Computed values

When antifluorite Li$_{2}$Te (uniaxial [111] strain of +2.4%) is calculated with PET-MAD-S 1.6 (machine-learned potential), the volume is 23.2 Å³ per atom. Measurements on unstrained Li2Te (Fm-3m) find a volume of 22.93 Å³/atom (diffraction).
When zinc-blende AlAs (F-43m) (-2.4% biaxial strain in the (110) plane, other dimensions held) is calculated with GW (G0W0 from PBE), the theoretical band gap is 1.81 eV. Experimentally, unstrained AlAs (cubic, F-43m) has a band gap of 2.16 eV (indirect).
When PbSb2O6 (P-31m) (at 6 GPa) is calculated with hybrid DFT (HSE06), the theoretical smallest direct gap is 3.472 eV.
When AlGa$_{2}$As$_{3}$ (#119) (uniaxial [100] strain of +1.5%) is calculated with DFT-PBEsol, the hole mass (harmonic mean over directions) is 0.116 m_e, the energy relative to the unstrained cell is 1.650 meV/atom and the uniaxial stress, positive in tension is 1.566 GPa.
When AlBAs$_{2}$ (#115) is calculated with HSE06@PBE, the theoretical smallest direct gap is 1.399 eV.
We ran SCAN on nickeline (NiAs) (P63/mmc) and found that its volume is 13.8 Å³ per atom. In experiments on NiAs (P63/mmc), the volume is 14.07 Å³/atom (diffraction).
We ran DFT (r2SCAN) on Ca2MoWO8 (I-4) (remark: doubtful) and found that its mean electron mass is 4.47 electron masses.
We ran PBEsol+SOC on body-centered tetragonal In ((001)-plane biaxial strain: +1.5%) and found that its density of states within about 0.2 eV of the Fermi level is 0.447 states/eV per atom and its mean Fermi velocity is 14.83 10⁵ m/s.
When rock salt BaTe ((001)-plane biaxial strain: -2%) is calculated with DFT-PBEsol, the Poisson's ratio (Hill average) is 0.282, the longitudinal speed of sound in a polycrystal is 3.407 km/s, the transverse speed of sound in a polycrystal is 1.877 km/s and the elastic Debye temperature is 181.4 K.
When Hf2TaC3 (P-3m1) is calculated with DFT (LDA), the energy of formation is -0.95 eV per atom.
When BiNaSe$_{2}$ (#166) is calculated with DFT-PBE, the volume is 27.6 Å³ per atom.
When GaBPSb (#156) ((0001)-plane biaxial strain: +4.5%) is calculated with GW (G0W0 from PBEsol), the theoretical smallest direct gap is 0.780 eV.
We ran GW (G0W0 from PBEsol) on MgGeN$_{2}$ (#156) ((0001)-plane biaxial strain: +0.8%) and found that its theoretical band gap is 1.16 eV. Measurements on MgGeN2 (Pna21) find a band gap of 4.28 eV (film, optical transmittance).
When Al$_{2}$InN$_{3}$ (#119) (at the lattice parameters of GaAl$_{2}$N$_{3}$) is calculated with DFT-PBEsol, the theoretical band gap is 2.19 eV.
When HgCd$_{2}$SSe$_{2}$ (#119) is calculated with HSE06@PBE, the theoretical band gap is 0.93 eV.
We ran DFT-PBEsol on Na3Sc2InS6 (C2/m) and found that its static permittivity is 15.8.